First-principles data

ScNi2 [Fd-3m], neutral Ni-on-Sc antisite, 24-atom cell by GGA-PBEsol -> density of states within about 0.4 eV of the Fermi energy 0.835 states/eV per atom
LiF [Fm-3m] by LDA -> mean atomic volume 7.6 A^3/atom; vs measured: volume 8.17 Å³/atom (diffraction)
SnGe [F-43m], (110) surface, 4.3 Å film, hydrogen-capped by PBE+D3(BJ) -> excess energy per unit surface area vs. the bulk and free H₂ molecules 0.532 J/m²
Mg6Zn2Te7I [Cm], close pair by GGA-PBEsol (remark: doubtful) -> pair interaction energy (negative = attractive) -0.243 eV